According to PBEsol, ZnSnO3 [Pnma] has an energy relative to the R32 structure of 15.14 meV/atom.

According to PET-MAD-S 1.6 (machine-learned potential), rhombohedral ordered ZrSSe0.25Te0.75 [R3m, rhombohedral] has an elastic constant C44 of 18.93 GPa, a Poisson's ratio (Hill average) of 0.252, a longitudinal speed of sound in a polycrystal of 3.770 km/s, a transverse speed of sound in a polycrystal of 2.171 km/s and an elastic Debye temperature of 236.7 K.

At the PET-OMat-S (machine-learned potential) level, orthorhombic ordered AlP0.25Sb0.75 [Amm2, orthorhombic] shows an energy of formation of -0.21 eV/atom.

At the PBEsol level, monoclinic La2GeSiO7 [Cm, monoclinic] shows a mean electron mass of 0.53 m_e.

At the PBE0@PBE level, orthorhombic ordered Sn0.5Ge0.5N [Ima2, orthorhombic] (-1.5% biaxial strain in the (001) plane) shows a calculated smallest direct gap of 2.696 eV.

According to PBE, cubic CuNi4AlSe8 [F-43m, cubic] has a density of 5.915 g/cm³, a mean distance to the nearest neighbour of 2.424 Å, a lattice constant a of 10.24 Å and a mean distance from the Ni site to its 6 nearest neighbours of 2.442 Å.

According to PBEsol, trigonal BaAuInAs2 [P3m1, trigonal] (+1.5% uniaxial strain along [0001]) has a lowest optical phonon at the zone centre (negative if imaginary) of 38.84 cm⁻¹.

According to PBE, trigonal LaLuO3 [P3m1, trigonal] has a volume of 14.9 Å³/atom.

According to rSCAN, monoclinic Ge6SSe3Te2 [C2/m, monoclinic] (remark: doubtful: it includes the strain energy of another functional's geometry) has an energy of formation of -0.07 eV/atom.

According to SevenNet-0 (machine-learned potential), Pd2PtNiSi4 [Pm] has a lowest optical phonon at the zone centre (negative if imaginary) of 63.95 cm⁻¹.

According to PBEsol, Ga7P4As3 [R3] has a transverse speed of sound in a polycrystal of 3.223 km/s and an elastic Debye temperature of 384.9 K.

According to PBEsol, cubic CsRbTeI6 [F-43m, cubic] (+3% uniaxial strain along [001]) has a density of 4.702 g/cm³, a mean distance to the nearest neighbour of 3.181 Å, a shortest distance from Te to its first shell of neighbours of 2.928 Å, a longest distance from Te to its first shell of neighbours of 2.940 Å and a mean transverse strain of -0.893 %.

At the PBE level, orthorhombic Ti2CdPb [Pmmm, orthorhombic] shows a lattice constant a of 3.084 Å, a lattice constant b of 4.236 Å, a lattice constant c of 6.088 Å, a density of 8.672 g/cm³, a mean distance to the nearest neighbour of 2.975 Å and a shortest distance from Pb to its first shell of neighbours of 3.044 Å.

At the PBE level, tetragonal GaAl2BN4 [I-4, tetragonal] shows a calculated band gap of 3.12 eV.

According to PBE+D3(BJ), monoclinic ordered SnS1.5Se0.5 [P21/m, monoclinic] has an energy of formation of -0.51 eV/atom.

According to r2SCAN, monoclinic NbW2Mo3 [C2/m, monoclinic] (+1.6% biaxial strain in the (010) plane, other dimensions held) has a calculated band gap of 0.00 eV.

When YAgMg (P-62m) is measured, the volume is 23.37 Å³/atom (diffraction). According to PBEsol, hexagonal YAgMg [P-62m, hexagonal] has a volume of 22.6 Å³/atom.

According to PBEsol, monoclinic K2MgHfO4 [C2/m, monoclinic] (+1% uniaxial strain along [001]) has a volume of 13.4 Å³/atom.

At the PBE level, a sheet of TiPbPBr shows a density of states within about 0.2 eV of the Fermi level of 0.713 states/eV per atom, a spin polarisation near the Fermi level of 28.62 % and a largest spin moment on one atom of 0.399 μB.

At the PBE level, rhombohedral ordered Al0.5Ga1.5O3 [R3, rhombohedral] shows a volume of 9.7 Å³/atom.

At the HSE06@PBE level, tetragonal SrS2 [I4/mcm, tetragonal] shows a calculated smallest direct gap of 2.942 eV.

According to HSEsol, tetragonal Sr2TiSnO6 [P4/mmm, tetragonal] has a calculated smallest direct gap of 3.726 eV.

In experiments on AlN (F-43m), the highest zone-centre phonon is 646 cm⁻¹ (film, infrared spectroscopic ellipsometry). At the rev-vdW-DF2 level, hexagonal AlN [P63/mmc, hexagonal] (remark: without LO-TO splitting) shows a top optical phonon of 864 cm-1.

According to MACE-MPA-0 (machine-learned potential), orthorhombic CsTiOSe [Pmm2, orthorhombic] has a shear modulus (Hill average) of 7.73 GPa and a Young's modulus (Hill average) of 21.50 GPa.

At the LDA level, orthorhombic HfSiO4 [Cmmm, orthorhombic] (at 3 GPa) shows a hole mass (harmonic mean over directions) of 1.603 m_e.

At the r2SCAN+SOC level, cubic ThSi [Pm-3m, cubic] shows a calculated band gap of 0.00 eV.

Measurements on unstrained SiC (R3m) find a volume of 10.36 Å³/atom (diffraction). At the MACE-MPA-0 (machine-learned potential) level, 4H-SiC (+1% biaxial strain in the (11-20) plane) shows a volume of 10.7 Å³/atom.

Measurements on AgCuS (room-temperature orthorhombic (beta), Cmc21) at ambient pressure find a band gap of 1.25 eV (powder, 300 K, diffuse reflectance). According to WC, orthorhombic AgCuS [Cmcm, orthorhombic] (at 15 GPa) has a calculated band gap of 0.00 eV.

At the SevenNet-l3i5 (machine-learned potential) level, hexagonal Zr2Fe3Ga [P63/mmc, hexagonal] (+0.8% biaxial strain in the (10-10) plane) shows a volume of 15.1 Å³/atom.

At the PBEsol level, orthorhombic MoRhAl [Pmmm, orthorhombic] shows a density of 7.389 g/cm³, a mean distance to the nearest neighbour of 2.526 Å, a lattice constant a of 2.750 Å, a lattice constant b of 4.108 Å, a lattice constant c of 4.492 Å and a mean distance from the Mo site to its 10 nearest neighbours of 2.821 Å.

According to r2SCAN, rhombohedral CdCr3O7 [R-3, rhombohedral] has a net moment of 0.55 μB/atom.

At the SevenNet-0 (machine-learned potential) level, cubic ordered In0.75Al0.25P [P-43m, cubic] (+2.4% biaxial strain in the (001) plane, other dimensions held) shows an energy relative to the unstrained cell of 11.59 meV/atom and a mean in-plane stress, positive in tension of 2.937 GPa.